rhombohedral ordered In₀.₅Ga₁.₅O₃ [#146], -2.4% biaxial strain in the (0001) plane
functional: PET-OMAD-S (machine-learned potential)
volume: 10.1 Å³/atom

tetragonal Cd₂HgTe₃ [#119]
functional: PET-OMat-S+D3(BJ) (machine-learned potential)
volume: 34.9 Å³/atom

MnRhCuSn [F-43m], at 15 GPa
functional: CHGNet 0.3.0 (machine-learned potential)
volume: 14.0 Å³/atom

NbGe3 [Pm-3n]
functional: PET-OMat-S (machine-learned potential)
volume: 17.2 Å³/atom

monoclinic Mg₄TiSnO₈ [#10]
functional: PBEsol
volume: 10.7 Å³/atom

BaSrIn6 [Fm-3m]
functional: r²SCAN
volume: 29.6 Å³/atom

Ta2S5 [Pbam], at 3 GPa
functional: PBEsol
volume: 23.2 Å³/atom

orthorhombic LaTi₂NbO₇ [#63]
functional: PBE
volume: 12.6 Å³/atom

vacancy-ordered double perovskite rubidium hexabromoplatinate [#225]
functional: MACE-MPA-0 (machine-learned potential)
volume: 35.8 Å³/atom

cubic perovskite potassium tin iodide
functional: PBEsol
volume: 45.5 Å³/atom

monoclinic Co₂AgCu [#8]
functional: EAM (force field)
volume: 13.1 Å³/atom

B2 AlRu [Pm-3m]
functional: PBE
volume: 13.5 Å³/atom
measured: volume = 13.39 Å³/atom (diffraction)

monoclinic NbTi₅C₂N₂ [#5]
functional: GFN1-xTB (tight binding)
volume: 10.6 Å³/atom

monoclinic ordered Si₂.₅Ge₀.₅P₄ [#6]
functional: PBEsol
volume: 19.9 Å³/atom

wurtzite magnesium selenide
functional: vdW-DF-cx
volume: 27.0 Å³/atom

orthorhombic SnGe₄Si [#44], +2% biaxial strain in the (001) plane
functional: GFN1-xTB (tight binding)
volume: 25.6 Å³/atom